formula; space group; system; observed; method; remark; result
monoclinic Na2O4SiZn; Pc; -; -; TASK; -; theoretical band-gap energy 5.68 eV
trigonal MgSb4Te7; P-3m1; -; -; r²SCAN+rVV10; -; total magnetic moment per atom 0.00 μB/atom
cubic Al2CaO4; Fd-3m; -; -; DFT-r2SCAN; -; theoretical band-gap energy 4.98 eV
B8 AlP(11-20) surface; -; -; -; DFT-r2SCAN; -; specific surface energy 0.78 J/m^2
orthorhombic OZnZr3; Cmcm; -; -; anisotropic Eliashberg theory in r²SCAN; -; anisotropic Migdal–Eliashberg critical temperature Tc (r²SCAN, SOC-corrected where applicable) 1.4 K
rhombohedral Ni4O8Sr; R-3m; -; -; r²SCAN+U; -; "calculated density 4.50 g/cc; E_hull (compound itself excluded from the hull) 38 meV atom⁻¹"
monoclinic BiO3Sc; C2/c; -; -; perturbation theory (r²SCAN); -; AMSET input high-frequency relative permittivity 5.3
orthorhombic Ni2SnTm6; Immm; wavelength: 633, thickness: 10; -; PBEsol, from the optical spectrum; -; free-carrier plasma frequency ωp 1.72 eV
ZrNbC2; I41/amd; -; -; r²SCAN, for the best-conducting or the mean polarisation; above a zero of ε1 at 1.67 eV that is too damped to count; lowest plasmon energy (best-conducting or mean polarization) 16.91 eV
trigonal GaNaP; P-3m1; -; -; DFT-r2SCAN; -; volume 24.2 Å^3/atom
rhombohedral Sn5Te6(0001) surface; R-3m; -; -; DFT-r2SCAN; -; work function 5.08 eV
CdZn4Se4S; Imm2; -; -; r²SCAN+rVV10; -; volume 22.9 Å^3/atom
orthorhombic GeSe2Y3; Immm; -; -; DFT-r2SCAN; -; heat of formation -1.82 eV/atom
orthorhombic BaClO2Sb(130) surface; Cmcm; -; -; DFT-r2SCAN; -; ionization potential 4.95 eV
lacunar spinel GaNb4Se8; -; -; volume = 21.76 Å³/atom (diffraction); DFT-r2SCAN; -; volume 22.2 Å^3/atom
AlCrW2O8; Cm; -; -; r²SCAN+U; -; "theoretical min. direct gap 1.83 eV; theoretical E_gap with SO coupling 1.79 eV"
orthorhombic Nb6O16Sr; Amm2; -; -; G₀W₀@r²SCAN (with r²SCAN's spin-orbit coupling added); -; "theoretical direct QP gap (G₀W₀+SOC) 3.91 eV; theoretical energy of the minimum direct gap above Eg in G₀W₀ with SO coupling 0.62 eV"
tetragonal Al3Ru2; I4/mmm; -; -; DFT-r2SCAN; -; "shear modulus G 121 GPa; Young's modulus 300 GPa"
SnGeSe2; Pmc21; -; -; strained cells' levels (r²SCAN, without spin-orbit coupling); -; deformation potential constant for holes 2.8 eV
tetragonal AlTi2Zn; P4/mmm; -; -; DFT-r2SCAN; -; "E_hull (compound itself excluded from the hull) -9 meV atom⁻¹; cohesive energy of the solid 3.97 eV/atom; electronic density of states at the Fermi level N(EF) 0.28 per eV per atom"
Nb2Al; P42/mnm; -; density = 6.895 g/cm³ (X-ray); DFT-r2SCAN; -; "calculated density 6.89 g/cc; E_hull (compound itself excluded from the hull) -58 meV atom⁻¹; cohesive energy of the solid 5.83 eV/atom; electronic density of states at the Fermi level N(EF) 0.61 per eV per atom"
rhombohedral BiCdO3; R3; -; -; DFT-r2SCAN; -; heat of formation -1.15 eV/atom
tetragonal Cu2Se4W; I-42m; -; -; DFT-HSE06; -; theoretical min. direct gap 2.18 eV
cubic Na3SbSe4; I-43m; -; -; r²SCAN+rVV10; -; total magnetic moment per atom 0.00 μB/atom